Calculated properties

rhombohedral CdZn₃O₄ [R3m] was studied in PET-MAD-S 1.6 (machine-learned potential), where its softest optical mode frequency at q = 0 (negative if unstable) equals 44.17 cm-1, its isotropic average of the lattice thermal conductivity tensor at 300 K equals 14.54 W/m·K, its κL (⊥ c, 300 K) equals 17.96 W/m·K, its lattice thermal conductivity parallel to c (300 K) equals 7.708 W/m·K and its κl,avg (300 K, no isotope scattering) equals 15.55 W/m·K.
Within DFT-PBEsol, low-pressure magnesium boron nitride is found to have a softest optical mode frequency at q = 0 (negative if unstable) of 49.24 cm-1.
Within DFT (LDA), MoNi2Al [P4/mmm] is found to have an E_f of -0.4 eV/atom.
Mg3Zn2STe4 [Cm] was studied in DFT-r2SCAN, where its volume per atom equals 29 Å³ per atom.
orthorhombic In₃Ga₂Sb₃Te₃ [Pmm2] was studied in HISS, where its theoretical VBM–CBM gap equals 1.1 eV.
trigonal dimolybdenum carbide (Mo₂C) [P3̄m1] was studied in DFT-PBEsol, where its E_f equals -0.1 eV/atom. As measured, Mo2C (cph metal sublattice) has a formation enthalpy of -46 kJ/mol (298 K).
Within PET-OMat-S+D3(BJ) (machine-learned potential), rhombohedral Zn₂SiGeSe₆ [R3] is found to have a softest optical mode frequency at q = 0 (negative if unstable) of 55.79 cm-1.
Within HISS, ZrTi2Pd3Zn6 [Imm2] is found to have a theoretical VBM–CBM gap of 0.0 eV.
tetragonal CaLiBi [I4/mmm] was studied in DFT-r2SCAN, where its volume per atom equals 28 Å³ per atom.
Within MS1, hexagonal MoAl₅ [P6̄2m] is found to have a volume per atom of 15 Å³ per atom. In the lab, MoAl5 (R-3c) shows a volume of 15.47 Å³/atom (diffraction).
tetragonal RbMgBi [P4/nmm] was studied in DFT-r2SCAN, where its softest optical mode frequency at q = 0 (negative if unstable) equals 52.98 cm-1.
Within DFT-PBEsol, trigonal MgCd₂HgSe₄ [P3m1] is found to have an E_f of -0.6 eV/atom.
Within HISS, MnCo3 [R-3m] (on the lattice of RuCo3) is found to have a theoretical VBM–CBM gap of 0.0 eV.
monoclinic La₂NdYPd₄ [Cm] was studied in rVV10+U, where its D(E) averaged from about 0.4 eV below to about 0.4 eV above EF equals 0.742 states/eV per atom, its spin polarisation near the Fermi level equals 2.57 % and its maximum site-projected spin moment equals 3.043 μ_B.
Within DFT-PBEsol, orthorhombic PdP₂S₆ [Pmna] is found to have a volume per atom of 22 Å³ per atom.
Within TPSSh, tetragonal lithium thioantimonate (Li₃SbS₄) [I4̄2m] is found to have a volume per atom of 22 Å³ per atom.